DFT results

Task: estimate the r2SCAN+rVV10 result for FePt2Ni (P4/mmm) (-2.25% uniaxial strain along [001], other dimensions held).
Answer: net magnetic moment μ 1.3 Bohr magnetons per atom

Q: What does PBEsol+SOC give for ZrCo2As2 (I4/mmm)?
A: The net magnetic moment μ is 0.2 Bohr magnetons per atom.

Q: What does optB88-vdW give for L10 MnNi (P4/mmm)?
A: The net magnetic moment μ is 0.0 Bohr magnetons per atom.

Q: What does PBEsol give for Fe4CoNiB4 (C2/m)?
A: The net magnetic moment μ is 0.7 Bohr magnetons per atom.

Task: estimate the optB88-vdW+SOC result for cubic MnZrF6 (Fm-3m) (-1% biaxial strain in the (001) plane).
Answer: net magnetic moment μ 0.6 Bohr magnetons per atom

Q: What does BLYP give for MnAu2Ga (Fm-3m) (+2.4% uniaxial strain along [110], other dimensions held)?
A: The net magnetic moment μ is 1.0 Bohr magnetons per atom.

Task: estimate the MS0 result for 1T-vanadium ditelluride ((0001) biaxial strain, ε = -3%).
Answer: net magnetic moment μ 0.5 Bohr magnetons per atom

Task: estimate the r2SCAN result for TiMn3Au8 (Immm).
Answer: net magnetic moment μ 1.1 Bohr magnetons per atom

Q: What does r2SCAN give for Eu2Pd3 (Immm)?
A: The net magnetic moment μ is 2.8 Bohr magnetons per atom.

Q: What does r2SCAN give for GdCuMnGe2 (I-4m2) ((100) biaxial strain, ε = -3.6%)?
A: The net magnetic moment μ is 2.2 Bohr magnetons per atom.

In the lab, BaRuO3 (Pm-3m) shows a saturation moment per atom of 0.16 μB (3C cubic perovskite).
Task: estimate the HSE06 result for cubic perovskite barium ruthenate (Pm-3m) (remark: doubtful).
Answer: net magnetic moment μ 0.4 Bohr magnetons per atom

Q: What does vdW-DF give for stannite Ag2CoSnS4 ((100) biaxial strain, ε = +1.6%)?
A: The net magnetic moment μ is 0.0 Bohr magnetons per atom.

Q: What does HSE06 give for Ca2Au2CoNiP4 (C222)?
A: The net magnetic moment μ is 0.2 Bohr magnetons per atom.

Task: estimate the PBEsol+SOC result for Cs3CuF6 (P-1) (at 6 GPa).
Answer: net magnetic moment μ 0.2 Bohr magnetons per atom

Task: estimate the BLYP result for La2CoNiO6 (R-3).
Answer: net magnetic moment μ 0.3 Bohr magnetons per atom

Task: estimate the HISS result for CoCu2In2 (P3m1) (at 16 GPa).
Answer: net magnetic moment μ 0.3 Bohr magnetons per atom

Task: estimate the PBEsol result for MnCo3B2 (Fmm2).
Answer: net magnetic moment μ 0.9 Bohr magnetons per atom

When unstrained Co2MnGa (L2_1 full Heusler, Fm-3m) is measured, the saturation moment per atom is 0.975 μB (single crystal, 50 K, vibrating sample magnetometry).
Task: estimate the N12 result for Heusler Co2MnGa (Fm-3m) ((111) biaxial strain, ε = +2%).
Answer: net magnetic moment μ 1.0 Bohr magnetons per atom

Q: What does rev-vdW-DF2 give for LaFe2SbAs (Cmcm)?
A: The net magnetic moment μ is 0.7 Bohr magnetons per atom.

Q: What does HISS give for HfVS2Se2 (C2/m)?
A: The net magnetic moment μ is 0.2 Bohr magnetons per atom.

Task: estimate the rVV10 result for Mn2Co4In3Ga3 (I4/mmm).
Answer: net magnetic moment μ 0.4 Bohr magnetons per atom

Q: What does PBEsol give for TiRhAl2 (I4/mmm) (at 4.5 GPa)?
A: The net magnetic moment μ is 0.3 Bohr magnetons per atom.

Task: estimate the r2SCAN+rVV10 result for YCo2SiAs (I4mm).
Answer: net magnetic moment μ 0.3 Bohr magnetons per atom

Task: estimate the MN15-L result for Mg2Co3Ga (R-3m) (+2% biaxial strain in the (0001) plane).
Answer: net magnetic moment μ 0.8 Bohr magnetons per atom

Task: estimate the PBEsol result for TiAlO3 (R-3) (on the lattice of TiRuO3).
Answer: net magnetic moment μ 0.2 Bohr magnetons per atom

Task: estimate the r2SCAN result for Zr2Cu3Si (R-3m) (constrained to the Zr2Rh3Si lattice).
Answer: net magnetic moment μ 0.4 Bohr magnetons per atom

Q: What does MVS give for BaSrCaFeO5 (Imm2) (at 2 GPa) (remark: doubtful)?
A: The net magnetic moment μ is 0.4 Bohr magnetons per atom.

Q: What does HSE12s give for FeAu2Sb (I4/mmm) (remark: not the ground state)?
A: The net magnetic moment μ is 0.9 Bohr magnetons per atom.

Q: What does r2SCAN give for MgCeSn (I4/mmm) (+3% biaxial strain in the (100) plane, other dimensions held)?
A: The net magnetic moment μ is 0.4 Bohr magnetons per atom.

Q: What does BLYP+SOC give for Sr2MnO2F2 (I4/mmm) (constrained to the Sr2CuO2F2 lattice)?
A: The net magnetic moment μ is 0.5 Bohr magnetons per atom.

Task: estimate the PBEsol result for Mg3VO4 (P2/c).
Answer: net magnetic moment μ 0.0 Bohr magnetons per atom

Task: estimate the HSE06 result for Ni2AuCu (P4/mmm).
Answer: net magnetic moment μ 0.5 Bohr magnetons per atom